Q: What does Stillinger-Weber (force field) give for CdHgS2 (cadmium mercury sulfide) [No. 156]?
A: The volume is 25.0 Å³/atom.

Q: What does DFT (PBEsol) give for RuCuAg [I4mm] (+1.5% biaxial strain in the (110) plane)?
A: The volume is 13.9 Å³/atom.

Q: What does bond-order (force field) give for CdZnTe2 (cadmium zinc telluride) [No. 160] (-1% biaxial strain in the (0001) plane)?
A: The volume is 30.3 Å³/atom.

Task: estimate the GFN1-xTB (tight binding) result for beta-silver iodide (started as wurtzite).
Answer: volume 36.0 Å³/atom
In the lab, AgI (P63mc) shows a volume of 34.03 Å³/atom (diffraction).

Task: estimate the r2SCAN+D3(BJ) result for cuprite (cuprous oxide).
Answer: volume 12.7 Å³/atom
Experiment gives it a volume of 12.97 Å³/atom (diffraction).

Task: estimate the DFT (PBE) result for rhombohedral barium titanate (-0.8% biaxial strain in the (0001) plane).
Answer: volume 13.3 Å³/atom
Experimentally, unstrained BaTiO3 (R3m) has a volume of 12.84 Å³/atom (diffraction).

Task: estimate the revTPSS result for In (indium) [No. 141].
Answer: volume 26.3 Å³/atom
Measurements on In (I4/mmm) find a volume of 25.49 Å³/atom (diffraction).

Task: estimate the PET-OMat-S (machine-learned potential) result for BaVS3 (barium vanadium sulfide) [No. 194].
Answer: volume 22.4 Å³/atom
When it is measured, the volume is 21.97 Å³/atom (diffraction).

Q: What does MACE-MPA-0 (machine-learned potential) give for Au2Cl3 (gold chloride) [No. 167]?
A: The volume is 23.9 Å³/atom.

Task: estimate the MACE-MPA-0 (machine-learned potential) result for LaRu3As2 (lanthanum ruthenium arsenide) [No. 191].
Answer: volume 17.8 Å³/atom

Task: estimate the WC result for the Sn-Au compound SnAu [No. 194].
Answer: volume 27.0 Å³/atom

Task: estimate the DFT (PBEsol) result for orthorhombic cesium lead bromide (+1.2% biaxial strain in the (001) plane).
Answer: volume 37.1 Å³/atom
Experiment gives unstrained CsPbBr3 (Pnma) a volume of 39.66 Å³/atom (293 K, diffraction).

Task: estimate the MACE-MPA-0 (machine-learned potential) result for CLi4OS6 [No. 157].
Answer: volume 16.7 Å³/atom

Q: What does DFT (r2SCAN) give for LiC (lithium carbide) [No. 71]?
A: The volume is 11.7 Å³/atom.
Measurements on it find a volume of 11.99 Å³/atom (diffraction).

Task: estimate the PET-MAD-S 1.6 (machine-learned potential) result for Nb2TiC3 [P-3m1].
Answer: volume 10.9 Å³/atom

Task: estimate the rev-vdW-DF2 result for AlBiSb2Te6 [No. 160].
Answer: volume 31.7 Å³/atom

Task: estimate the GFN1-xTB (tight binding) result for As3In4P [No. 156].
Answer: volume 27.7 Å³/atom

Q: What does MACE-MPA-0 (machine-learned potential) give for NiO [Fm-3m]?
A: The volume is 9.6 Å³/atom.
When it is measured, the volume is 9.11 Å³/atom (diffraction).

Task: estimate the vdW-DF result for LiNbCl6 (lithium hexachloroniobate) [No. 148].
Answer: volume 25.2 Å³/atom

Q: What does PW91 give for HfO6Si2 [No. 21]?
A: The volume is 17.4 Å³/atom.

Q: What does DFT (PBE) give for PdAs2O6 (palladium metaarsenate) [No. 162]?
A: The volume is 11.0 Å³/atom.

Q: What does DFT (PBEsol) give for WSi [P-6m2]?
A: The volume is 14.7 Å³/atom.

Task: estimate the DFT (PBEsol) result for AuCd3 [Pm-3m] (-0.8% biaxial strain in the (001) plane).
Answer: volume 19.1 Å³/atom
When unstrained AuCd3 (P63cm) is measured, the volume is 20.38 Å³/atom (diffraction).

Q: What does DFT (r2SCAN) give for C3Si5 [No. 6]?
A: The volume is 12.7 Å³/atom.

Task: estimate the PET-MAD-S 1.6 (machine-learned potential) result for InGaAlN3 (indium gallium aluminum nitride) [No. 8].
Answer: volume 12.3 Å³/atom

Q: What does PBE+D3(BJ) give for NbS2Se2Sn [No. 8]?
A: The volume is 22.5 Å³/atom.

Task: estimate the PET-OMat-S (machine-learned potential) result for CoPd3 [P4/mmm].
Answer: volume 14.5 Å³/atom

Q: What does DFT (PBEsol) give for rocksalt scandium monosulfide?
A: The volume is 17.0 Å³/atom.
In the lab, ScS (Fm-3m) shows a volume of 17.23 Å³/atom (diffraction).

Q: What does PBE+D3 give for GaAlPSb [Pmm2]?
A: The volume is 24.9 Å³/atom.

Task: estimate the DFT (PBE) result for GeO4Si [No. 65].
Answer: volume 8.9 Å³/atom

Q: What does r2SCAN+rVV10 give for HfS2Se2Sn [No. 156] (+1.5% biaxial strain in the (0001) plane)?
A: The volume is 24.7 Å³/atom.

Task: estimate the WC result for Mg5ZnS6 (magnesium zinc sulfide) [No. 12] (-1% uniaxial strain along [100]).
Answer: volume 17.4 Å³/atom